Simulation summary

Hf<sub>3</sub>ZrO<sub>8</sub> [P1, No. 1], +1.5% (001) biaxial strain
functional: PBEsol
first-shell Hf bond distance (max.): 2.245 Å
out-of-plane strain normal to (001): -1.030 %

α-quartz SiO<sub>2</sub>
functional: non-SCC DFTB (tight binding)
mean atomic volume: 12.3 Å³ per atom
experiment: volume 12.55 Å³/atom (diffraction)

SrCuF<sub>3</sub> [P2/m, No. 10]
functional: PBE
calculated lowest direct band-gap energy E<sub>dir</sub>: 2.535 eV

Se<sub>3</sub>Cl<sub>2</sub> [P2<sub>1</sub>/c, No. 14], -1.2% uniaxial strain parallel to [100]
functional: PBEsol+D3(BJ)
average electron effective mass: 0.76 m0